- Zn3TlInSe6 in R3: r²SCAN a 7.021 Å, lattice constant c 20.09 Å, volumetric mass density 5.746 g/cm³, nearest-neighbor distance averaged over all atoms 2.485 Å
- Sc2CF2 in R-3m: r2SCAN+D3(BJ) a 3.266 Å, lattice constant c 21.07 Å, volumetric mass density 3.581 g/cm³, nearest-neighbor distance averaged over all atoms 2.211 Å, shortest bond length from C to its first coordination sphere 2.270 Å, longest C–neighbour distance in the first coordination sphere 2.270 Å
- CoNi3Ge2Si2 in Amm2: r²SCAN a 3.219 Å, lattice parameter b 6.319 Å, lattice constant c 9.457 Å, volumetric mass density 7.537 g/cm³, nearest-neighbor distance averaged over all atoms 2.342 Å
- SmLa2O4Cl in P4/mmm: GGA-PBEsol a 3.986 Å, lattice constant c 9.128 Å, volumetric mass density 6.042 g/cm³, nearest-neighbor distance averaged over all atoms 2.438 Å
- C5H12Cl2N2Pd in P212121, at 3 GPa: r2SCAN+rVV10 a 6.837 Å, lattice parameter b 9.495 Å, lattice constant c 11.50 Å, volumetric mass density 2.470 g/cm³, nearest-neighbor distance averaged over all atoms 1.224 Å, shortest bond length from Cl to its first coordination sphere 2.191 Å [experiment: C5H12Cl2N2Pd (P212121): a = 7.213, b = 10.595, c = 11.664 Å (150 K, diffraction, on the paper's own axes)]
- ordered SnS1.25Te0.75 in P3m1: r2SCAN+D3(BJ) a 3.819 Å, lattice constant c 24.96 Å, volumetric mass density 5.363 g/cm³, nearest-neighbor distance averaged over all atoms 2.706 Å
- δ-Al3Ni2 in P-3m1: r²SCAN a 3.999 Å, lattice constant c 4.872 Å, volumetric mass density 4.881 g/cm³, nearest-neighbor distance averaged over all atoms 2.421 Å [experiment: a = 4.036, c = 4.901 Å (hexagonal), density 4.9 g/cm³]
- D022 NbPd3, (110) in-plane biaxial strain of +1.5%: r²SCAN a 3.913 Å, lattice constant c 8.149 Å, volumetric mass density 10.98 g/cm³, nearest-neighbor distance averaged over all atoms 2.730 Å, shortest bond length from Nb to its first coordination sphere 2.730 Å, longest Nb–neighbour distance in the first coordination sphere 2.824 Å [experiment: unstrained NbPd3 (D022, I4/mmm): a = 3.895, c = 7.913 Å]
- CuBeSe2 in I-42d: r²SCAN a 5.362 Å, lattice constant c 10.41 Å, volumetric mass density 5.114 g/cm³, nearest-neighbor distance averaged over all atoms 2.267 Å, shortest bond length from Cu to its first coordination sphere 2.371 Å, longest Cu–neighbour distance in the first coordination sphere 2.371 Å
- SrAg4Ge3 in P4/mmm: r²SCAN a 4.464 Å, lattice constant c 8.326 Å, volumetric mass density 7.376 g/cm³, nearest-neighbor distance averaged over all atoms 2.701 Å
- Hf2TiCrN4 in Pmm2, (100) in-plane biaxial strain of -0.8%: GGA-PBEsol a 3.101 Å, lattice parameter b 4.359 Å, lattice constant c 6.029 Å, volumetric mass density 10.45 g/cm³, nearest-neighbor distance averaged over all atoms 2.121 Å, shortest bond length from N to its first coordination sphere 2.062 Å
- La4Au3Li in Pmm2: r²SCAN a 4.007 Å, lattice parameter b 4.847 Å, lattice constant c 11.56 Å, volumetric mass density 8.533 g/cm³, nearest-neighbor distance averaged over all atoms 3.084 Å